Computed values

At the DFT-PBE level, La2C3 [I-43d] (under uniaxial strain of -0.5% in the [111] direction) (remark: doubtful: the cells may differ in a second way, such as a distortion that only some of them made, so their differences needn't come from the stated change) shows a volume of 17.2 Å³ per atom. When unstrained La2C3 (I-43d) is measured, the volume is 17.14 Å³/atom (diffraction). At the MS2 level, Y2AlInN4 [I-4m2] shows a volume of 12.7 Å³ per atom. At the DFT-PBE level, Fe2Co2PtAu3 [P4mm] shows a volume of 14.6 Å³ per atom. At the DFT-PBEsol level, Ti2CrN3 [P-3m1] (sheared by +4.5% between the [1-100] and [0001] axes) shows a net moment of 0.33 μB per atom. According to DFT (LDA), Y5Si3C [P63/mcm] (remark: doubtful: the average over energy may be far from the value at the Fermi level itself, and can even change the other way) has a density of states within about 0.4 eV of the Fermi level of 0.591 states/eV per atom. According to DFT (LDA), In2AsSb [P-4m2] (biaxial ε∥ = -0.75%, (100) plane) has a volume of 30.3 Å³ per atom. According to DFT-PBE, a sheet of BiOI (+1% uniaxial strain along a shortest lattice vector) has an ionization potential of 6.21 eV. At the DFT (LDA) level, CaAu2Se4 [I41/a] shows a volume of 22.6 Å³ per atom. According to revPBE, Zr3SiO8 [Immm] has an energy of formation of -2.96 eV per atom. At the DFT-PBEsol level, Heusler FeCo2In (under uniaxial strain of +2% in the [111] direction) shows a volume of 12.8 Å³ per atom. Measurements on unstrained FeCo2In (Fm-3m) find a volume of 11.67 Å³/atom (diffraction). At the LAK level, Sn3PO4F3 [R3] (under uniaxial strain of +1.6% in the [1-100] direction) shows a mean electron mass of 0.80 electron masses. According to PET-OMat-S (machine-learned potential), RuCoNi2Si8 [P2/m] (-1% biaxial strain in the (001) plane) has an energy relative to the unstrained cell of 1.323 meV/atom and a mean in-plane stress, positive in tension of -1.510 GPa. According to DFT-r2SCAN, Bi4PO4I [C2/m] has a density of 8.733 g/cm³, a mean distance to the nearest neighbour of 2.402 Å, a lattice constant a of 12.87 Å, a lattice constant b of 3.879 Å, a lattice constant c of 8.310 Å and a β of the conventional cell of 104.1 °. According to rev-vdW-DF2, Re2SeTe3 [P3m1] has a density of 9.448 g/cm³, a mean distance to the nearest neighbour of 2.648 Å, a lattice constant a of 3.585 Å, a lattice constant c of 13.18 Å and a mean distance from the Re site to its 6 nearest neighbours of 2.662 Å. At the GFN1-xTB (tight binding) level, In3PAs2 [Cmc21] shows an elastic Debye temperature of 204.3 K. According to LDA (VWN), AgSe [F-43m] has a density of states within about 0.2 eV of the Fermi level of 0.851 states/eV per atom and a mean Fermi velocity of 5.260 10⁵ m/s. At the RPBE level, CdZn2O3 [Cm] shows a volume of 14.4 Å³ per atom. According to DFT-PBEsol, Ni3AuCu2Sn2 [Pm] (biaxial ε∥ = -2.4%, (001) plane) has a volume of 13.8 Å³ per atom. At the DFT-r2SCAN level, Y2CaSe4 [Fd-3m] shows a hole mass (harmonic mean over directions) of 0.739 m_e. At the DFT-PBE level, Lu2Ge2O5 [P-3m1] (under 3 GPa) shows a lattice constant a of 3.380 Å, a mean distance to the nearest neighbour of 2.257 Å, a shortest distance from Ge to its first shell of neighbours of 2.380 Å and a longest distance from Ge to its first shell of neighbours of 2.405 Å. At the DFT-r2SCAN level, HfSi3O8 [P3m1] (same cell size and shape as GeSi3O8) (remark: doubtful) shows a hole mass (harmonic mean over directions) of 1.625 m_e. At the AM05 level, TaNbN2 [Pmm2] shows a density of states within about 0.2 eV of the Fermi level of 0.067 states/eV per atom. At the DFT-PBEsol level, Ca2AgSn [Amm2] (under uniaxial strain of -0.8% in the [001] direction) (remark: doubtful) shows an energy relative to the unstrained cell of 0.443 meV/atom. At the DFT-PBE level, TiNbAl2 [Pmmm] shows a density of states within about 0.2 eV of the Fermi level of 0.642 states/eV per atom and a mean Fermi velocity of 3.917 10⁵ m/s.